Computed values

Task: estimate the r2SCAN result for SrNb₄O₆ (P4/mmm).
Answer: volume 12.8 Å^3/atom

Task: estimate the r2SCAN result for LaGeSbO₆ (P312).
Answer: volume 13.3 Å^3/atom

Q: What does r²SCAN+rVV10 give for Al4(P2S6)3 (C2)?
A: The volume is 20.5 Å^3/atom.

In the lab, Mn2As (P4/nmm) shows a volume of 14.86 Å³/atom (diffraction).
Task: estimate the r2SCAN result for Mn₂As (P4/nmm).
Answer: volume 15.7 Å^3/atom